Computed values

- rhombohedral ordered Y2AuIn0.5Ga0.5 (space group R-3m): r²SCAN density of states N(E) averaged over approximately EF ± 0.2 eV 0.528 states/eV per atom
- Ta2N (space group P-31m), -1.2% uniaxial strain along [1-100]: GGA-PBEsol density of states N(E) averaged over approximately EF ± 0.2 eV 0.349 states/eV per atom, E_strain 2.086 meV per atom, uniaxial normal stress (compression negative) -4.154 GPa
- tetragonal MoPd8 (space group I4/mmm), -1.5% (001) biaxial strain: HSE (remark: doubtful: the average over energy may be far from the value at the Fermi level itself, and can even change the other way) density of states N(E) averaged over approximately EF ± 0.2 eV 0.442 states/eV per atom
- Pd7Sb (space group Fm-3m): LDA (VWN) density of states N(E) averaged over approximately EF ± 0.2 eV 1.228 states/eV per atom
- orthorhombic lanthanum iron oxide (LaFeO3) (space group Imma): DFT-LDA density of states N(E) averaged over approximately EF ± 0.2 eV 0.717 states/eV per atom, degree of spin polarisation around EF -59.75 %, maximum site-projected spin moment 2.800 Bohr magnetons; vs measured: LaFeO3 (Pnma): ordered moment 4.4 μB (for Fe, at 110 K, by neutron diffraction, on a polycrystal)
- orthorhombic B4CoFe2La2Pt (space group C222), -1.5% uniaxial strain parallel to [001]: GGA-PBEsol density of states N(E) averaged over approximately EF ± 0.2 eV 0.514 states/eV per atom, E_strain 3.024 meV per atom, uniaxial normal stress (compression negative) -4.662 GPa
- NbZrAl4 (space group F-43m): r²SCAN density of states N(E) averaged over approximately EF ± 0.2 eV 0.373 states/eV per atom
- monoclinic Co3CuNi4 (space group Cm), +3% (001) biaxial strain: HSE (remark: doubtful: the cells may be in different spin or electronic states, so their differences needn't come from the stated change) density of states N(E) averaged over approximately EF ± 0.2 eV 0.239 states/eV per atom, degree of spin polarisation around EF -11.83 %, maximum site-projected spin moment 2.213 Bohr magnetons